Calculated properties

When unstrained B (phase not stated) is measured, the band gap is 1.5 eV (300 K).
Q: What does r2SCAN give for α-B (space group R-3m) (+1.2% biaxial strain in the (0001) plane)?
A: The theoretical band gap is 1.78 eV.

Task: estimate the PBEsol result for HfNb2V3N6 (space group P312).
Answer: energy of formation -1.19 eV per atom

Q: What does PBEsol give for NiSi (nickel monosilicide) (space group Pmmn) (+3% shear strain between [010] and [100])?
A: The lowest optical phonon at the zone centre (negative if imaginary) is 175.3 cm⁻¹.

Measurements on LaMn2Si2 (I4/mmm) find an ordered moment of 2.4 μB (for Mn, 2 K, neutron diffraction).
Task: estimate the HSE06 result for LaMn2Si2 (space group I4/mmm).
Answer: density of states within about 0.2 eV of the Fermi level 0.262 states/eV per atom, spin polarisation near the Fermi level -35.04 % and largest spin moment on one atom 4.217 μB

Q: What does PBEsol give for HfTiCN (space group R3m)?
A: The density of states within about 0.2 eV of the Fermi level is 0.298 states/eV per atom, the mean Fermi velocity is 6.709 10⁵ m/s, the Drude plasma energy (mean over directions) is 6.190 eV, the Drude plasma energy (in the basal plane) is 6.141 eV, the Drude plasma energy (along c) is 6.286 eV and the resistivity times mean free path, ρλ (mean over directions) is 9.433 10⁻¹⁶ Ω m².

Q: What does LDA give for CaLa2AlO (space group P4/mmm)?
A: The volume is 23.0 Å³ per atom.

Q: What does EAM (force field) give for NiAg5 (space group Cmmm) (+0.75% biaxial strain in the (001) plane)?
A: The volume is 16.3 Å³ per atom.

Q: What does HSE06 give for Zr3SiSe (space group Cmcm)?
A: The lowest optical phonon at the zone centre (negative if imaginary) is 81.29 cm⁻¹.

Q: What does AK13 give for alpha-Bi2SeO5 (+3% biaxial strain in the (001) plane)?
A: The theoretical band gap is 3.95 eV.

Task: estimate the rVV10 result for Hf2TiS5Se (space group Cm).
Answer: energy of formation -1.54 eV per atom

Task: estimate the MS2 result for CaFe2Al3 (space group P4/mmm) (+2.25% shear strain between [110] and [001]).
Answer: density of states within about 0.2 eV of the Fermi level 0.465 states/eV per atom, spin polarisation near the Fermi level -10.34 % and largest spin moment on one atom 2.144 μB

Q: What does r2SCAN give for ZrTe2Cl2 (space group C2/m) (remark: doubtful: it includes the strain energy of another functional's geometry)?
A: The energy of formation is -1.32 eV per atom.

Q: What does HSE06 give for Ba2Te2SeS3 (space group Fmm2)?
A: The density of states within about 0.4 eV of the Fermi level is 0.089 states/eV per atom and the highest zone-centre vibration of the computed cell is 253.5 cm⁻¹.

Q: What does PBEsol give for GaAl4BAs6 (space group Cm) (remark: doubtful)?
A: The mean electronic relative permittivity is 11.05 and the long-wavelength refractive index (mean over directions) is 3.324.

Q: What does PBEsol give for Ca3BeN2O (space group P4/mmm)?
A: The hole mass (harmonic mean over directions) is 0.699 m_e, the shear modulus (Hill average) is 50.05 GPa, the Young's modulus (Hill average) is 128.4 GPa, the elastic constant C11 is 190.3 GPa and the elastic constant C12 is 45.14 GPa.

Q: What does HSE06 give for Ag2HgGeS2Te2 (space group C2)?
A: The theoretical smallest direct gap is 0.739 eV.

Task: estimate the PET-OMat-S (machine-learned potential) result for WN (tungsten mononitride) (space group Pnma).
Answer: energy relative to the Cm structure 152.9 meV/atom

Task: estimate the MS-B86bl result for GeSi3 (space group R-3) (+1% biaxial strain in the (0001) plane, other dimensions held).
Answer: density of states within about 0.2 eV of the Fermi level 0.071 states/eV per atom, energy relative to the unstrained cell 2.210 meV/atom and mean in-plane stress, positive in tension 1.913 GPa

Task: estimate the rVV10 result for NbMoSeTe3 (space group P3m1) (+3% biaxial strain in the (0001) plane, other dimensions held) (remark: without LO-TO splitting).
Answer: top optical phonon 252 cm⁻¹

Task: estimate the optB88-vdW result for CsRb3Pd2Te4 (space group C2).
Answer: hole mass (harmonic mean over directions) 0.599 m_e

Q: What does MACE-MPA-0 (machine-learned potential) give for WMoRhRu (space group Pmmm)?
A: The energy of formation is -0.07 eV per atom.

Task: estimate the PBEsol result for Sc6As2PSb3 (space group C2/m).
Answer: density of states within about 0.4 eV of the Fermi level 0.249 states/eV per atom, shear modulus (Hill average) 45.72 GPa, Young's modulus (Hill average) 116.0 GPa, Poisson's ratio (Hill average) 0.269, longitudinal speed of sound in a polycrystal 5.268 km/s and transverse speed of sound in a polycrystal 2.963 km/s

Q: What does optB86b-vdW give for Sr2CuO4 (space group I4/mmm) (at 4 GPa)?
A: The volume is 12.7 Å³ per atom.

Task: estimate the PET-OMat-S (machine-learned potential) result for SrHfAu2Ga2 (space group P-6m2).
Answer: bulk modulus 73 GPa